Calculated properties

As measured, Y3Al5O12 (Ia-3d) has a refractive index of 1.83 (garnet, single crystal, at 589 nm, synthetic crystal). According to r²SCAN with independent particles and G0W0's gap, at long wavelengths, YAG (Y3Al5O12) (Ia-3d) (on the r2SCAN structure) has a refractive index n of 1.74 and a birefringence of 0.000.

According to r²SCAN0, LaAu (Pnma) has a formation energy per atom of -0.92 eV/atom.

In the lab, AgI (P63mc) shows a band gap of 2.8 eV. At the LC-ωPBE level, wurtzite AgI (geometry from r2SCAN plus rVV10 nonlocal correlation) shows a calculated electronic band gap of 7.26 eV.

In experiments on YB4 (P4/mbm), the formation enthalpy is -261.7 kJ/mol (UB4 type, 298 K, reaction calorimetry with Pt). According to r²SCAN+D4, YB₄ (P4/mbm) has a formation energy per atom of -0.68 eV/atom.

Experiment gives HgSe (F-43m) a volume of 28.07 Å³/atom (diffraction). According to vdW-DF3-opt2, tiemannite (HgSe) has a mean atomic volume of 29.8 Å³/atom.

As measured, MgTe (P63mc) has a volume of 32.42 Å³/atom (diffraction). According to GGA-PBEsol, wurtzite MgTe has a mean atomic volume of 33.4 Å³/atom.

As measured, VSi2 (P6422) has a volume of 12.82 Å³/atom (diffraction). According to SCAN, hexagonal VSi₂ has a mean atomic volume of 12.5 Å³/atom.

According to BEEF-vdW, with its ensemble's spread, Heusler Ru2MnSi (Fm-3m) has a formation energy per atom of -0.49 eV/atom.

At the vdW-DF3-opt2 level, full-Heusler Ru₂TiGe shows a mean atomic volume of 13.8 Å³/atom.

According to r²SCAN+D4, hcp Tc has a second-order elastic constant C33 of 585 GPa, a second-order elastic constant C44 of 117 GPa and a second-order elastic constant C66 of 128 GPa.

At the GGA-PBEsol level, calcite-type CoCO₃ shows a modulus of elasticity in shear (isotropic) of 57.5 GPa, an isotropic modulus of elasticity E of 150 GPa, a ν_iso of 0.304, a second-order elastic constant C11 of 246 GPa, a second-order elastic constant C12 of 115 GPa and a second-order elastic constant C13 of 78.7 GPa.

Experimentally, CuAl2O4 (Fd-3m) has a = 8.064 Å (spinel). At the RPBE level, CuAl₂O₄ (Fd-3m) shows a lattice parameter a of 8.238 Å.

At the AM05 level, VCl₃ (R-3) (remark: it relaxed far from the starting structure) shows a total magnetic moment per atom of 0.50 μ_B/atom.

According to r²SCANh, double perovskite La₂MgTiO₆ has a calculated direct gap Eg^dir of 4.64 eV.

At the PBE0 level, C14 YOs₂ shows a mean atomic volume of 17.7 Å³/atom.

In experiments on InNbO4 (P2/c), a = 4.836, b = 5.771, c = 5.144 Å (powder X-ray diffraction, on the paper's own axes). According to rVV10, InNbO₄ (P2/c) has a lattice parameter a of 4.905 Å, a lattice parameter b of 5.886 Å, a cell parameter along the c axis of 5.226 Å and a crystallographic angle β of 91.01 degrees.

Measurements on Cs4PbBr6 (R-3c) find a = 13.695, c = 17.303 Å (single crystal, single-crystal X-ray diffraction). At the GGA-PBE level, zero-dimensional perovskite Cs4PbBr6 (R-3c) shows a lattice parameter a of 14.065 Å and a cell parameter along the c axis of 17.563 Å.

Measurements on Ca2MgSi2O7 (P-421m) find a C11 of 175 GPa (295 K, piezoelectric resonance) and a C13 of 66 GPa (295 K, piezoelectric resonance). At the BLYP level, melilite-type Ca₂MgSi₂O₇ shows a modulus of elasticity in shear (isotropic) of 28.0 GPa, an isotropic modulus of elasticity E of 75.4 GPa, a ν_iso of 0.345, a second-order elastic constant C11 of 128 GPa, a second-order elastic constant C12 of 88.6 GPa and a second-order elastic constant C13 of 40.5 GPa.

According to PBEsol+U, 6H-B Ba₃NiSb₂O₉ (geometry from r2SCAN plus rVV10 nonlocal correlation) (remark: on the structure from r²SCAN+rVV10) has an electronic part of the relative permittivity (εel) of 4.77.

In the lab, ScPt3 (Pm-3m) shows a formation enthalpy of -380 kJ/mol. According to revPBE+D3, Cu3Au-type ScPt₃ has a formation energy per atom of -1.09 eV/atom.

In experiments on Ba3V2O8 (R-3m), the band gap is 3.8 eV (powder, diffuse reflectance). At the DD-RSH-CAM with spin-orbit coupling level, Ba₃V₂O₈ (R-3m) (r2SCAN-optimized structure) shows a calculated direct gap Eg^dir of 7.38 eV.

Experiment gives Th2S3 (Pnma) a formation enthalpy of -262 kcal/mol (298 K). At the GGA-PBEsol level, Th₂S₃ (Pnma) shows a formation energy per atom of -2.03 eV/atom.

In experiments on Tl2TeI6 (P21/c), a = 7.765, b = 8.174, c = 13.756 Å (X-ray powder diffraction, on the paper's own axes). At the r²SCAN level, Tl₂TeI₆ (P2₁/c) shows a lattice parameter a of 7.851 Å, a lattice parameter b of 8.575 Å, a cell parameter along the c axis of 13.708 Å and a crystallographic angle β of 124.14 degrees.

At the RPBE level, ZnGa₂O₄ spinel (remark: the highest of several) shows a νLO(Γ) of 607 cm⁻¹.